First-principles data

crystal, space group, system, measured, functional, remark, result
Na2NiCrF7 (sodium nickel chromium fluoride), Imma, -, -, PBEsol, -, net spin moment 0.5 Bohr magnetons per atom
intermetallic V4CrRu, P4/mmm, -, -, r2SCAN, -, volume per atom 13 Å3/atom
Eu2AgAuAs2 (europium silver gold arsenide), P-6m2, "ε_[1-100] = +3%, uniaxial", -, N12, -, DOS near EF (about ±0.2 eV) 0.541 states/eV per atom; spin polarisation near the Fermi level 91.00 %; largest local magnetic moment (spin contribution) 6.662 μB
intermetallic W4Ru5Ag, C2/m, keeping the Nb4Ru5Ag lattice, -, r2SCAN, -, calculated E_gap 0.0 eV
Cu2In3Sb2 (copper indium antimonide), C2/m, -, -, PBEsol, without LO-TO splitting, highest-frequency Γ mode without LO–TO splitting 160 cm⁻¹
intermetallic FeCoNi2, Pmm2, "[001], [100] shear strain component = +1.5%", -, vdW-DF-C09, -, net spin moment 1.4 Bohr magnetons per atom
Ag5Pd5Sn2, Pmm2, Pmm2 order with 17% unlike pairs, -, MACE-MPA-0 (machine-learned potential), -, "E − E(Pmmm order, 67% unlike pairs) 9.863 meV atom⁻¹"
intermetallic Y3Ru2In, P4/mmm, -, -, r2SCAN, -, lattice parameter along the a axis 3.466 Å; cell length c 10.96 Å; mass density 7.365 g/cm3; mean distance to the closest neighbouring atom 2.987 Å; shortest Y–X distance (X in the first shell) 2.912 Å; longest Y bond length in the first coordination shell 3.466 Å
CH6F6N3Sb, R-3m, -, -, r²SCAN+D3(BJ), -, ΔEf -1.4 eV per atom
Y2Cu2Cd, Immm, -, -, PBEsol, -, volume per atom 20 Å3/atom
Be3Zn3SeTe5, P3m1, -, -, HSE06, -, ΔEf -0.6 eV per atom
Zr6Sn3N2 (zirconium tin nitride), C2/m, -, -, r2SCAN, -, mass density 7.263 g/cm3; mean distance to the closest neighbouring atom 2.472 Å; lattice parameter along the a axis 5.791 Å; b-axis lattice constant 10.06 Å; cell length c 7.548 Å; β angle of the conventional unit cell 104.4 deg
Ag2CdGeSeTe3, Aem2, ordered Cm structure with 42% unlike-atom pairs, -, r2SCAN, -, volume per atom 31 Å3/atom
intermetallic Ni2In, Cmcm, "ε_[100] = +1.5%, uniaxial", -, LDA, -, DOS near EF (about ±0.2 eV) 0.713 states/eV per atom
intermetallic Mn2CoMg, F-43m, -, -, HSE06, not the ground state, net spin moment 2.5 Bohr magnetons per atom
intermetallic MnCo2Ni9, P4/mmm, -, -, HSE06, -, volume per atom 11 Å3/atom
RbKMoCl4Br2, C2, "ε_[001] = +2.4%, uniaxial", -, r2SCAN, doubtful: the gap is so narrow that the bands may be crossed or inverted, calculated E_gap 0.1 eV
Fe5B2, Cmmm, -, -, PBEsol, -, lattice parameter along the a axis 2.884 Å; b-axis lattice constant 16.00 Å; cell length c 2.808 Å; mass density 7.713 g/cm3; mean distance to the closest neighbouring atom 2.066 Å
intermetallic AlIrNiGa, F-43m, -, -, r²SCAN-L, -, volume per atom 13 Å3/atom
Li2CuTaS4 (lithium copper tantalum sulfide), Pc, -, -, PET-MAD-S 1.6 (machine-learned potential), -, ΔEf -1.2 eV per atom
Ba2Al2O5, P4/mmm, at 10 GPa, -, PBEsol, -, conduction-band effective mass 0.61 m₀
WPd8, I4/mmm, -, -, EAM (force field), -, bulk modulus B 167 GPa
PtSTe, F-43m, -, -, HSE06, -, volume per atom 25 Å3/atom
TaSnSe2, P63/mmc, -, -, HISS, -, bulk modulus B 71 GPa
C9H9ClN2O2, P-1, -, -, r²SCAN+D3(BJ), doubtful, conduction-band effective mass 2.84 m₀
CsCaClBr2, Cmcm, -, -, PBE0, -, calculated lowest direct bandgap 6.774 eV
intermetallic Fe2Pt3Ni2, I4mm, -, -, HSE06, doubtful: it includes the strain energy of another functional's geometry, ΔEf -0.3 eV per atom
Heusler MnCo2Si, -, -, "formation enthalpy -169.6 kJ/mol (powder, 298 K, high-temperature direct synthesis calorimetry)", TPSS, -, ΔEf -0.5 eV per atom
Mo3SSe5, Cm, -0.75% biaxial strain in the (001) plane, -, r²SCAN+D3(BJ), -, volume per atom 20 Å3/atom
intermetallic MnCo2Cu4Pt, Fmm2, -, -, PBEsol, -, calculated E_gap 0.0 eV
W3Co2Al3, P-62m, +1.2% biaxial strain in the (11-20) plane, -, r2SCAN, -, calculated E_gap 0.0 eV
dibarium trisilicate, P2_1, "biaxial ε∥ = -1.5%, (001) plane", -, PBEsol, doubtful: the cell isn't fully relaxed; without LO-TO splitting, highest-frequency Γ mode without LO–TO splitting 1134 cm⁻¹